Computed values

Compound & Space group & Case & Functional & Remark & net magnetic moment μ [μB per atom] & experiment \\
\hline
FeBiS$_{3}$ & R3m & - & r²SCAN & doubtful & 0.6 & - \\
CoMnB$_{2}$ & Pmn2$_{1}$ & - & LDA & - & 0.5 & Co0.5Mn0.5B (alloy, Pnma): saturation moment per atom 0.4245 μB (VSM) \\
TiNiPr$_{2}$O$_{6}$ & Fm$\bar{3}$m & external pressure of 8 GPa & RPBE+U & - & 0.6 & - \\
Mn3Si & I4/mmm & on the lattice of Mn3Ga & PBE & - & 0.2 & - \\